cubic diamond (carbon), +1.6% (001) biaxial strain, out-of-plane dimension fixed | GGA-PBEsol | CBM effective mass 0.40 m_0 [measured: unstrained C (diamond, Fd-3m): electron mass 0.386 m_e (single crystal, conductivity, time-resolved cyclotron resonance)]
ZrPtGe in F$\bar{4}$3m, (111) plane strained biaxially by +2% | GGA-PBE | elastic strain energy 12.11 meV atom⁻¹ | average in-plane stress (σ$_{xx}$ + σ$_{yy}$)/2 (tensile > 0) 4.929 GPa
Cu2O in Pn-3m | LDA (VWN) | calculated smallest direct gap 0.586 eV [measured: band gap 2.2 eV (cuprite)]
RuRhAgCu in F$\bar{4}$3m | GGA-PBE | calculated band gap E$_g$ 0.00 eV
Rb$_2$PdC$_2$ in P$\bar{3}$m1 | PET-OMAD-S (machine-learned potential) | elastic constant C$_{44}$ 4.85 GPa | Poisson's ratio (Hill) 0.317
Mo3NbN4 in P4/mmm | r2SCAN+D3(BJ)-ATM | ΔH$_f$ -0.40 eV/atom
CsCl-type ScCu | r²SCAN | incompressibility 96 GPa
BaTiF6 in R-3m, on the lattice of BaGeF6 | GGA-PBEsol | elastic constant C$_{33}$ 142.5 GPa | elastic constant C$_{44}$ 20.01 GPa | Poisson's ratio (Hill) 0.312 | longitudinal acoustic velocity (polycrystalline average) 4.861 km/s | shear sound speed (polycrystalline) 2.542 km/s | elastic Debye temperature θ$_D$ 354.0 K
rock salt zirconium(IV) carbide | LDA+SOC | density of states within about 0.2 eV of the Fermi energy 0.150 states/eV per atom
GaAlN2 in P3m1, +2% biaxial strain in the (11-20) plane | SevenNet-0 (machine-learned potential) | volume 11.5 A^3/atom
rock salt titanium(III) nitride, +2% axial strain in the [111] direction | GFN1-xTB (tight binding) | elastic strain energy 3.280 meV atom⁻¹ | tension-positive uniaxial stress 5.233 GPa
L12 LiAl$_3$ | r²SCAN | density of states within about 0.2 eV of the Fermi energy 0.299 states/eV per atom | average electron speed at the Fermi level 12.20 10⁵ m/s | direction-averaged ω$_p$ 8.795 eV | product of resistivity and electron mean free path, averaged over directions 8.257 10⁻¹⁶ Ω m²
GeSi$_3$ in P3m1 | GGA-PBE | volume 21.3 A^3/atom
α-Sn in Fd-3m, +1.5% biaxial strain in the (110) plane | PW91 | volume 37.6 A^3/atom [measured: unstrained Sn (Fd-3m): volume 34.19 Å³/atom (diffraction)]
zinc telluride in F$\bar{4}$3m | r²SCAN | energy difference ΔE with respect to the wurtzite phase -6.02 meV atom⁻¹
TaHfC$_2$ in P4/mmm | LDA | lowest Γ-point phonon frequency excluding acoustic modes (imaginary reported as negative) 165.5 cm^-1
rutile-type ruthenium oxide | r²SCAN | density of states within about 0.2 eV of the Fermi energy 0.485 states/eV per atom | direction-averaged ω$_p$ 3.402 eV | intraband plasma energy for polarisation parallel to the basal plane 3.458 eV | Drude plasma energy ħω_p along the c axis 3.287 eV | product of resistivity and electron mean free path, averaged over directions 14.40 10⁻¹⁶ Ω m² | in-plane ρλ product 13.91 10⁻¹⁶ Ω m² [measured: plasma energy 5.22 eV (Drude term of Drude-Lorentz fit, bulk), plasma energy 3.16 eV (in the basal plane, for light polarised along a, at 10 K and at room temperature, from optical reflectivity, on a single crystal)]
rock salt magnesium selenide in Fm$\bar{3}$m | LDA | volume 20.0 A^3/atom
HAlO$_2$ in Pmn2$_1$ | GGA-PBEsol | volume 7.0 A^3/atom [measured: volume 7.05 Å³/atom (diffraction)]
HfP2 in P6/mmm | GGA-PBE | lowest Γ-point phonon frequency excluding acoustic modes (imaginary reported as negative) 75.33 cm^-1
fcc copper, -2.25% (001) biaxial strain, out-of-plane dimension fixed | ADP (force field) | elastic strain energy 11.49 meV atom⁻¹ | average in-plane stress (σ$_{xx}$ + σ$_{yy}$)/2 (tensile > 0) -7.298 GPa
CaHgZnTe$_3$ in P3m1 | GGA-PBEsol | ΔH$_f$ -0.56 eV/atom
NbTa in Pm$\bar{3}$m | LDA | elastic constant C$_{44}$ 42.61 GPa | direction-averaged ω$_p$ 9.467 eV | product of resistivity and electron mean free path, averaged over directions 3.871 10⁻¹⁶ Ω m² | Poisson's ratio (Hill) 0.387 | longitudinal acoustic velocity (polycrystalline average) 4.535 km/s | shear sound speed (polycrystalline) 1.949 km/s
IrPtNiAl$_3$ in P4mm | GGA-PBEsol | a 2.933 Å | c 9.169 Å | density 11.09 g/cm³ | average nearest-neighbor distance 2.548 Å